First-principles data

| Compound | Symmetry | System | Functional | Average volume per atom [Å3/atom] | observed |
|---|---|---|---|---|---|
| hcp Pt | P63/mmc | - | r2SCAN meta-GGA | 15 | Pt (Fm-3m): volume = 15.09 Å³/atom (diffraction) |
| Pt2OsMo3 | Pmma | - | DFT (PBEsol) | 15 | - |
| Li2TaGa | F-43m | - | r2SCAN meta-GGA | 15 | - |
| Ag2TeCl6 | R-3 | - | r2SCAN+rVV10 | 25 | - |
| Mg2CaAsP | P2/c | - | r2SCAN meta-GGA | 22 | - |
| Cd3Ni2Si | Fd-3m | - | r2SCAN meta-GGA | 15 | - |
| WTa5Hf12Si12 | P4/m | no spin | r2SCAN meta-GGA | 17 | - |
| Ti2Sc2O7 | C2/m | - | HSE06 hybrid DFT | 13 | - |
| IrRh2S4 | C2/m | - | r2SCAN+rVV10 | 16 | - |
| GaMg2BiO6 | R3 | - | HSE06 hybrid DFT | 11 | - |
| ordered Ba0.25Sr0.75TiO3 | I4mm | - | HSE06 hybrid DFT | 12 | - |
| ordered Ta0.5Nb0.5C | P4/nmm | - | r2SCAN meta-GGA | 11 | - |
| Sn2In2O7 | Fd-3m | - | r2SCAN meta-GGA | 12 | - |
| CoW3B3 | Cmcm | - | revTPSS | 10 | volume = 10.24 Å³/atom (diffraction) |
| Ca3SiF10 | C2/m | - | r2SCAN meta-GGA | 15 | - |
| Mn4As3O11H5 | P-1 | - | r2SCAN+U+rVV10 | 12 | - |